Calculated properties

With r²SCAN, we obtain for double perovskite Ba₂InTaO₆ a volume of 14.3 Å³ per atom.

Calculations on Nb₁₀O₂₃ (C2/m) with r²SCAN yield a volume of 13.8 Å³ per atom.

With r2SCAN+U, we obtain for MnInO(BO3) (Pnma) a volume of 11.3 Å³ per atom.

With HSE, we obtain for Zr₂SnO₅ (P2₁/c) a volume of 13.3 Å³ per atom.

With r²SCAN, we obtain for CaSe (P63/mmc) a volume of 26.5 Å³ per atom.

Calculations on SrGd₇Sc₈HO₁₅ (Cm) with HSE yield a volume of 17.6 Å³ per atom.

Measurements on MnMoO4 (C2/m) find a volume of 14.23 Å³/atom (diffraction). With r2SCAN+U, we obtain for MnMoO₄ (C2/m) a volume of 13.4 Å³ per atom.

Calculations on LiZr₃Zn₂N (Fd-3m) with r²SCAN yield a volume of 16.1 Å³ per atom.

With r²SCAN, we obtain for PtAg₂F (R3m) a volume of 14.8 Å³ per atom.

Calculations on W₂Si (P4/nmm) with vdW-DF-cx yield a volume of 14.6 Å³ per atom.

When CdSe (P63mc) is measured, the volume is 28.05 Å³/atom (diffraction). Calculations on cadmoselite (CdSe) with r2SCAN+rVV10 yield a volume of 28.4 Å³ per atom.

With r2SCAN+U, we obtain for Ca2FeCrO5 (Pmc21) a volume of 12.4 Å³ per atom.

With r2SCAN+rVV10, we obtain for Y₂Se₃ (C2/m) a volume of 28.5 Å³ per atom.

Calculations on La3NdO6 (Ia-3) with r²SCAN yield a volume of 18.1 Å³ per atom.

Calculations on CsY₄Bi₃Te₂ (R-3m) with r2SCAN+rVV10 yield a volume of 34.2 Å³ per atom.

With r²SCAN, we obtain for Mn2Ir3PdAu (Cmmm) a volume of 14.7 Å³ per atom.

With r2SCAN+rVV10, we obtain for EuBr₂ (Pa-3) a volume of 33.8 Å³ per atom.

Calculations on Tm₂Rh₃Ge (R-3m) with r²SCAN yield a volume of 17.1 Å³ per atom.

With r2SCAN+U, we obtain for Ni₂Zr₇O₁₆ (I4₁/amd) a volume of 10.8 Å³ per atom.

With r²SCAN, we obtain for BaSr3Ga2Nb2O12 (Ibam) a volume of 12.5 Å³ per atom.

With r²SCAN, we obtain for LuMgScTiO6 (R-3) a volume of 11.3 Å³ per atom.

With r²SCAN, we obtain for MnBe (Pm-3m) a volume of 10.1 Å³ per atom.

Calculations on Ag8In8AsTe7S7At (P1) (no spin) with HSEsol yield a volume of 28.5 Å³ per atom.

Calculations on Ni3InSnSe2 (R-3m) with r²SCAN yield a volume of 17.1 Å³ per atom.

With r2SCAN+rVV10, we obtain for BaAu₂SiSe₄ (I222) a volume of 27.0 Å³ per atom.

Calculations on K₂PtP₂ (Cmcm) with r2SCAN+rVV10 yield a volume of 24.0 Å³ per atom.

Calculations on LuMg₂O₂(BO₃) (Pbam) with r2SCAN+rVV10 yield a volume of 10.6 Å³ per atom.

With r²SCAN, we obtain for Ca2PdC6 (P-6m2) a volume of 14.4 Å³ per atom.

With r²SCAN, we obtain for SiB2O5 (P212121) a volume of 8.7 Å³ per atom.

With GGA-PBEsol, we obtain for Ca₁₂Si₃O₁₆(OH)₄ (P-42₁c) a volume of 11.9 Å³ per atom.

With r²SCAN, we obtain for LaAu₃O₆ (C2/c) a volume of 14.6 Å³ per atom.

Calculations on GaZr₂TaO₈ (I-4) with r²SCAN yield a volume of 10.8 Å³ per atom.